Calculations on Rb2ZrF6 (space group P-3m1) with r2SCAN meta-GGA yield an average volume per atom of 17.2 Å^3/atom. Experimentally, Rb2ZrF6 (P-3m1) has a volume of 17.60 Å³/atom (diffraction).
With r2SCAN meta-GGA, we obtain for Cd(SCN)2 (space group Pm) an average volume per atom of 20.5 Å^3/atom.
Calculations on LiCo2AlO4 (space group Cmmm) with r2SCAN+U yield an average volume per atom of 9.0 Å^3/atom.
With r2SCAN+rVV10, we obtain for HfHCl (space group R-3m) an average volume per atom of 15.1 Å^3/atom.
Calculations on In2ZrCl6 (space group Fm-3m) with rev-vdW-DF2 yield an average volume per atom of 27.5 Å^3/atom.
With r2SCAN+rVV10, we obtain for ordered Rb0.5K0.5Se (space group P-62m) an average volume per atom of 36.1 Å^3/atom.
With r2SCAN meta-GGA, we obtain for SrB2S4 (space group R-3) an average volume per atom of 22.6 Å^3/atom. When it is measured, the volume is 21.93 Å³/atom (diffraction).
With r2SCAN+rVV10, we obtain for Sc2CS (space group R-3m) an average volume per atom of 15.1 Å^3/atom.
With r2SCAN meta-GGA, we obtain for Sc2Tc3Ru (space group P63/mmc) an average volume per atom of 16.6 Å^3/atom.
With r2SCAN meta-GGA, we obtain for KVB2O6 (space group Cm) an average volume per atom of 12.9 Å^3/atom.
Calculations on AcAsS (space group P4mm) with r2SCAN+D4 yield an average volume per atom of 26.2 Å^3/atom.
With rev-vdW-DF2, we obtain for SnI4 (space group P-43m) an average volume per atom of 44.9 Å^3/atom. When SnI4 (Pa-3) is measured, the volume is 46.07 Å³/atom (diffraction).
With GGA-PBEsol, we obtain for RaMg (space group Pm-3m) an average volume per atom of 42.6 Å^3/atom.
With r2SCAN meta-GGA, we obtain for PbPd2Te6 (space group P-3m1) an average volume per atom of 27.5 Å^3/atom.
Calculations on Th2Pd2Bi (space group P4/mbm) with r2SCAN+rVV10 yield an average volume per atom of 24.3 Å^3/atom.
Calculations on PtThTe (space group P4/nmm) with r2SCAN meta-GGA yield an average volume per atom of 26.5 Å^3/atom.
With HSE06 hybrid DFT, we obtain for Li2Zn4O5 (space group I-4) an average volume per atom of 10.9 Å^3/atom.
With r2SCAN meta-GGA, we obtain for RbKNa2Te4 (space group P-6m2) an average volume per atom of 39.9 Å^3/atom.
Calculations on Ba7CaTi8O24 (space group R3m) with r2SCAN+rVV10 yield an average volume per atom of 12.7 Å^3/atom.
With r2SCAN+rVV10, we obtain for CaLa3 (space group Pm-3m) an average volume per atom of 37.4 Å^3/atom.
With r2SCAN+rVV10, we obtain for SrPd2Bi2 (space group P4/nmm) an average volume per atom of 25.2 Å^3/atom.
Calculations on Sc2TiN3 (space group Immm) with r2SCAN meta-GGA yield an average volume per atom of 10.6 Å^3/atom.
With r2SCAN meta-GGA, we obtain for AgHgPb4 (space group I422) an average volume per atom of 27.6 Å^3/atom.
With r2SCAN+rVV10, we obtain for Hg9O (space group R-3m) an average volume per atom of 23.1 Å^3/atom.